Formula; Symmetry; Case; measured; Method; Remark; Highest zone-center phonon frequency [cm⁻¹]
Ga3AlBP5; Imm2, No. 44; -; -; DFT (PBEsol); without LO-TO splitting; 624
La4Pd3O8; I4/mmm, No. 139; +1.6% equibiaxial strain in (001); -; MACE-MPA-0 (machine-learned potential); without LO-TO splitting; 494
elpasolite cesium silver bismuth bromide; -; -; highest zone-centre phonon 175 cm⁻¹ (single crystal, Raman spectroscopy at 532 nm); DFT (PBEsol); without LO-TO splitting; 175
NbO2At; Cmcm, No. 63; -; -; rVV10; without LO-TO splitting; 690